Calculated properties

rhombohedral K2Pb2Se3 (R3) by a learned potential, harmonic, on a structure that the potential relaxed and DFT didn't → lowest zone-center optical phonon frequency (MLIP, imaginary shown as negative) 31 cm-1, highest zone-centre mode wavenumber from an ML force field neglecting LO/TO splitting 164 cm-1, lowest vibrational wavenumber among modes that double the unit cell (machine-learned force field, negative when imaginary) 19 cm-1, largest imaginary phonon frequency from a machine-learning potential (given as negative, 0 if none) 0 cm-1, phonon ω_max (MLIP) 182 cm-1, first moment of the normalised phonon DOS from a machine-learned potential 99 cm-1
C15 HfZn2 (Fd-3m) by r2SCAN+rVV10 → volume 15.9 A^3/atom; vs experiment: volume = 16.34 Å³/atom (diffraction)
trigonal KBa2Bi3O9 (P-3m1) by r2SCAN → energy width ΔE of the transparent range above the lowest plasmon resonance 0.55 eV, width of the hyperbolic energy window 0.00 eV, chroma 20, lightness L* 29, a* (+ red, − green) -7, CIE 1976 colour parameter b* -19
trigonal NdEr2O3Br3 (P-3m1) by r2SCAN → D_calc 6.46 g/cm3, decomposition energy ΔEd (compound minus competing phases) 40 meV per atom
trigonal CaLa4Ti4O15 (P-3c1) by r2SCAN → volume 12.1 A^3/atom
orthorhombic samarium manganite by HSE06 (remark: 4f levels left out) → calculated electronic band gap 2.65 eV
hexagonal thallium(I) orthoborate (Tl3BO3) (P6_3/m) by HSE06 → calculated smallest direct gap 2.23 eV
monoclinic CdIBr (C2/m) by r2SCAN+rVV10 → D_calc 4.97 g/cm3, decomposition energy ΔEd (compound minus competing phases) 74 meV per atom, cohesion energy 2.23 eV/atom
orthorhombic BaZr2SbTe5 (Imm2) by r2SCAN+rVV10 → total solar absorptance of a smooth, flat surface 57 %, plasmonic FOM (−Re ε/Im ε) at 633 nm 0.00, 633 nm reflectivity 39 %
orthorhombic bromine monochloride (BrCl) (Aem2) by r2SCAN+rVV10 → formation enthalpy -0.11 eV/atom
TiP-type HfAs by r2SCAN → lowest plasma frequency ωp along any direction 2.33 eV, highest Drude plasma frequency along any direction 3.35 eV, root-mean-square Fermi speed ⟨v_F²⟩^(1/2) 4.80 10⁵ m/s, ρλ 27.8 10⁻¹⁶ Ω m², ρλ along the best axis 23.9 10⁻¹⁶ Ω m², resistivity times electron mean free path along the axis where the product is largest 41.1 10⁻¹⁶ Ω m²
MoO3·2H2O (P1) by HSE06, on the structure from r2SCAN+rVV10, of the electrons alone, at long wavelengths → refractive index n (HSE06) 1.782, birefringence at the HSE06 level 0.307; vs experiment: MoO3(H2O)2 (sidwillite, P21/c): refractive index = 2.38 (at 589 nm, greatest principal value)
monoclinic Mg7H10F4 (C2/m) by HSE06 → formation enthalpy -1.16 eV/atom
orthorhombic Be(OH)F (Pna2_1) by r2SCAN → volume 8.2 A^3/atom
tetragonal CaGa2Al2 (I4/mmm), element: Ca by PET-MAD, harmonic (on a structure that the potential relaxed and DFT didn't) → lowest zone-center optical phonon frequency (MLIP, imaginary shown as negative) 66 cm-1, highest zone-centre mode wavenumber from an ML force field neglecting LO/TO splitting 301 cm-1, lowest vibrational wavenumber among modes that double the unit cell (machine-learned force field, negative when imaginary) 51 cm-1, largest imaginary phonon frequency from a machine-learning potential (given as negative, 0 if none) 0 cm-1, phonon ω_max (MLIP) 311 cm-1, first moment of the normalised phonon DOS from a machine-learned potential 184 cm-1
tetragonal TbPd2P2 (I4/mmm) by r2SCAN → formation enthalpy -1.03 eV/atom
cubic BiRhSe (P2_13) by PBEsol → volume 20.6 A^3/atom
trigonal CsRh3S6 (P-31m) by r2SCAN → signed spin polarisation of the current (majority +, minority −) 0.0 %, highest Drude plasma frequency along any direction 1.90 eV, ρλ 38.2 10⁻¹⁶ Ω m², ρλ along the best axis 25.5 10⁻¹⁶ Ω m², root-mean-square Fermi speed ⟨v_F²⟩^(1/2) 1.74 10⁵ m/s
rhombohedral K2MgTa2O7 (R-3m) by r2SCAN → formation enthalpy -2.72 eV/atom
AgCdTeI (Cc) by r2SCAN+rVV10 → calculated smallest direct gap 1.23 eV
NiAs-type manganese selenide by r2SCAN, averaged at 300 K → average effective mass of holes 0.39 m_e
cubic LiMg3Pt2 (Pn-3m) by r2SCAN+rVV10 → total solar absorptance of a smooth, flat surface 33 %, volume-normalized absorption cross-section of a small spherical particle in water, averaged over λ = 400–700 nm 22.3 μm² per μm³
rhombohedral Pb2LuSbO6 (R3) by r2SCAN → volume 14.2 A^3/atom
orthorhombic Mo3NiB3 (Cmcm) by r2SCAN, from the optical spectrum → plasma frequency ωp of the free electrons 3.86 eV
rhombohedral Cs2SnGeCl6 (R3m) by HSE06 → calculated smallest direct gap 2.10 eV
monoclinic Ba2LaN2Cl (Cm), spin-paired calculation by r2SCAN+rVV10 → D_calc 5.55 g/cm3, cohesion energy 4.87 eV/atom
Sc3AsS2 (Immm) by r2SCAN → volume 18.7 A^3/atom
hexagonal Hf3CuAu2Al3 (P-62m), element: Au by PBEsol, harmonic → one-dimensional root mean square displacement of gold atoms at 298 K (PBEsol) 0.068 Å
Ba2MgCl6 (P-62m) by HSE06 → calculated smallest direct gap 4.84 eV
cubic CuCdSb (F-43m) by r2SCAN+rVV10 → width of the hyperbolic energy window 0.00 eV, chroma 7, lightness L* 83, a* (+ red, − green) -6, CIE 1976 colour parameter b* -4, lowest principal plasma energy 5.01 eV
BaAu2Bi2 (P21/m) by PBE → magnetic moment per atom 0.00 Bohr magnetons per atom
hexagonal Rh3InPb2 (P-6m2) by PBEsol → D_calc 11.53 g/cm3, density of states at the Fermi level 0.54 per eV per atom